Within MACE-MPA-0 (machine-learned potential), the neutral O_i defect in 2H-Ag (supercell size: 36 atoms, reference: pure elements) is found to have an E_form of 0.13 eV.
Within GGA-PBEsol, Al1 Ti1 W1 in Fmm2, No. 42 is found to have a density of states within about 0.2 eV of the Fermi energy of 0.809 states/eV per atom.
Within GGA-PBE, S1 Sn1 in Pnma, No. 62 is found to have a computed VBM–CBM gap of 0.67 eV. When it is measured, the band gap is 1.1 eV.
A (110) film of Bi1 Na1 (~12 Å slab cut parallel to {100} of the cubic parent structure, with Ag occupying the outermost Na sites) was studied in WC (remark: doubtful), where its density of states within about 0.2 eV of the Fermi energy equals 0.562 states/eV per atom.
Within GGA-PBE, the neutral Vac_Hf defect in ordered Hf0.5Ti0.5O2 in P2_1/m, No. 11 (periodic cell with 24 atoms) (remark: doubtful) is found to have a largest atomic spin magnetic moment of 0.738 Bohr magnetons.
Within HSE06@PBE, ordered Al0.5Ga0.5As in Cm, No. 8 is found to have a computed VBM–CBM gap of 1.72 eV.
Within GGA-PBEsol, the Ni_Ag defect (site 2 of 3) in Ag3 Cu3 Sn2 in Pm, No. 6 (dopant: Ni, 8.33%) is found to have an a-axis lattice constant of 4.890 Å, a lattice parameter b of 4.412 Å, a unit cell dimension c of 5.888 Å, an average bond length at the dopant site (12 nearest neighbors) of 2.818 Å and a relative variation of the volume per atom of -1.496 %.
Within GGA-PBEsol, the neutral Vac_N defect in w-BN (36-atom supercell, B-rich conditions) is found to have an E_form of 5.33 eV.
Within PBE+D3(BJ), the neutral Vac_Mo defect in Mo1 S4 Ta1 in P-6m2, No. 187 (periodic cell with 24 atoms) is found to have an average outward displacement of the defect's nearest neighbors of 0.039 Å and a maximum change in position of a host atom of 0.057 Å.
Within PBE+D3, 4H-SiC (remark: doubtful: it includes the strain energy of another functional's geometry) is found to have an E_form of -0.26 eV per atom. When it is measured, the formation enthalpy is -66.6 kJ/mol (4H).
Within GGA-PBE, chalcopyrite CdSnAs2 in I-42d, No. 122 is found to have an a-axis lattice constant of 6.212 Å, a unit cell dimension c of 12.20 Å, a theoretical density of 5.377 g cm⁻³, a mean NN distance of 2.668 Å and an average distance between As and its 4 nearest neighbours of 2.673 Å. As measured, it has a = 6.092 Å (chalcopyrite, X-ray diffraction) and a density of 5.72 g/cm³ (chalcopyrite).
Within r²SCAN, Al5InP2As3Sb in Cm is found to have a theoretical density of 3.816 g cm⁻³, a mean NN distance of 2.442 Å, an a-axis lattice constant of 17.73 Å, a lattice parameter b of 4.070 Å, a unit cell dimension c of 8.154 Å and an interaxial angle β in the conventional cell of 103.2 degrees.
Within GGA-PBE, Co1 Cu1 Ni1 in C2/m, No. 12 is found to have a net spin moment of 0.72 Bohr magnetons per atom.
N substituting for O in alpha-quartz SiO2 in P3121 (1 in 18) was studied in WC, where its cell spin magnetic moment equals 1 Bohr magnetons and its largest atomic spin magnetic moment equals 0.817 Bohr magnetons.
A neutral Sr-on-Ba antisite in BaSrHfTiO6 in F-43m (40-atom cell, from the pure elements) was studied in r²SCAN (remark: doubtful: it includes the strain energy of another functional's geometry), where its E_form equals 0.02 eV.
Within DFT-LDA, the (010) Al1 B1 N2 surface in Cm, No. 8 (thickness t = 8.1 Å) is found to have an electron affinity (EA) of 2.91 eV.
Within HSE06@PBE, a sheet of CdI2-type HfSe2 (4 monolayers) is found to have a computed minimum direct band gap of 2.327 eV. As measured, bulk HfSe2 (1T, P-3m1) has a smallest direct gap of 2.02 eV (reflectivity).
Ge2 Lu1 Nb1 O8 in I-4m2, No. 119 was studied in GGA-PBE, where its VRH shear modulus G equals 79.31 GPa, its isotropic Young's modulus in the Voigt–Reuss–Hill (VRH) scheme equals 207.6 GPa, its elastic stiffness c11 equals 316.0 GPa, its elastic stiffness c12 equals 64.20 GPa, its elastic stiffness c13 equals 122.0 GPa and its elastic stiffness c33 equals 414.9 GPa.
N1 Nb1 Ta1 in P3m1, No. 156 was studied in GGA-PBE, where its density of states within about 0.4 eV of the Fermi energy equals 0.419 states/eV per atom.
The (001) surface of Ti3CN2 in Immm (13.5 Å film) was studied in r²SCAN, where its computed VBM–CBM gap equals 0.00 eV.
Within GGA-PBE, the (010) Ge2 Si2 Ta1 W1 surface in Amm2, No. 38 (thickness t = 9.3 Å) is found to have an E_vac − EF of 4.26 eV.
A sheet of rhombohedral graphite (C) in R-3m, No. 166 (4 monolayers) was studied in GGA-PBEsol, where its E_vac − EF equals 4.37 eV. Measurements on C (graphene, P63/mmc) find a work function of 4.5 eV (monolayer, UPS).
The Hg_Li defect (site 2 of 2) in Ag1 Cl5 Li4 in R-3m, No. 166 (substituted fraction x = 1/12) was studied in PBE+D3 (remark: doubtful: it includes the strain energy of another functional's geometry), where its substitutional energy equals 4.07 eV.
Ca2 Ge2 Se3 Te3 in Cm, No. 8 was studied in PET-OMAD-S (machine-learned potential), where its E_form equals -0.67 eV per atom.